According to DFT (r2SCAN), ZnLaYAl [F-43m, #216] has a density of states within about 0.2 eV of the Fermi level of 0.699 states/eV per atom, a mean Fermi velocity of 3.418 10⁵ m/s, a Drude plasma energy (mean over directions) of 3.247 eV and a resistivity times mean free path, ρλ (mean over directions) of 20.00 10⁻¹⁶ Ω m². At the DFT (r2SCAN) level, CaCrMnP2 [I-4m2, #119] (+1.5% equibiaxial strain in (100)) shows a density of states within about 0.2 eV of the Fermi level of 0.501 states/eV per atom, a spin polarisation near the Fermi level of -26.67 % and a largest spin moment on one atom of 2.677 μB. At the DFT (r2SCAN) level, Ti2Mo [C2/m] shows a density of states within about 0.2 eV of the Fermi level of 1.342 states/eV per atom, a mean Fermi velocity of 2.797 10⁵ m/s, a Drude plasma energy (mean over directions) of 4.780 eV and a resistivity times mean free path, ρλ (mean over directions) of 7.623 10⁻¹⁶ Ω m². According to hybrid DFT (HSE06), iron monoboride [Cmcm, #63] (remark: doubtful: the run may have ended in a false, metastable or unconverged electronic or spin state) has a density of states within about 0.2 eV of the Fermi level of 0.300 states/eV per atom, a spin polarisation near the Fermi level of -15.94 % and a largest spin moment on one atom of 2.825 μB. In experiments on FeB (Pnma), the ordered moment is 1.1 μB (for Fe, 4 K, magnetisation). At the DFT (PBEsol) level, CrNbWN3 [P3m1, #156] (remark: not the ground state; doubtful) shows a density of states within about 0.2 eV of the Fermi level of 0.585 states/eV per atom, a shear modulus (Hill average) of 196.4 GPa, a Young's modulus (Hill average) of 498.3 GPa, an elastic constant C11 of 651.1 GPa, an elastic constant C12 of 179.6 GPa and an elastic constant C13 of 197.8 GPa. According to BEEF-vdW, Sc3NiGa3Ge2 [P-62m, #189] has a density of states within about 0.2 eV of the Fermi level of 0.565 states/eV per atom. According to HISS+SOC, InBSb2 [P-4m2, #115] (+1.6% strain along the [001] axis, no transverse cell relaxation) has a density of states within about 0.2 eV of the Fermi level of 0.027 states/eV per atom. According to rVV10, V2WC2 [R3m] has a density of states within about 0.2 eV of the Fermi level of 0.680 states/eV per atom. At the mBEEF level, SnSTe [P6_3mc, #186] (under uniaxial strain of +1% in the [1-100] direction) shows a density of states within about 0.2 eV of the Fermi level of 0.180 states/eV per atom. At the r2SCAN-L level, Ta2VMo3 [P4/mmm, #123] shows a density of states within about 0.2 eV of the Fermi level of 0.762 states/eV per atom. At the DFT (r2SCAN) level, IST [Immm, #71] (P = 0.5 GPa) shows a density of states within about 0.2 eV of the Fermi level of 0.274 states/eV per atom. At the optB88-vdW level, Sc3CoAl3Sn2 [P-62m, #189] (lattice parameters set to Sc3CoAl3Ge2 values) shows a density of states within about 0.2 eV of the Fermi level of 0.309 states/eV per atom. According to WC, Ni7Ge [Fm-3m] (+3.6% biaxial strain in the (001) plane) has a density of states within about 0.2 eV of the Fermi level of 1.376 states/eV per atom, a spin polarisation near the Fermi level of -59.19 % and a largest spin moment on one atom of 0.553 μB. At the SCAN+rVV10 level, InB3As4 [R3m] (at 10 GPa) shows a density of states within about 0.2 eV of the Fermi level of 0.180 states/eV per atom. At the DFT (r2SCAN) level, Ga2Al2AsSb3 [P3m1] (+1% biaxial strain in the (11-20) plane) shows a density of states within about 0.2 eV of the Fermi level of 0.023 states/eV per atom, an energy relative to the unstrained cell of 2.105 meV/atom and a mean in-plane stress, positive in tension of 1.209 GPa. According to HSEsol+SOC, TiTa2Al2 [P4/mbm] has a density of states within about 0.2 eV of the Fermi level of 0.424 states/eV per atom.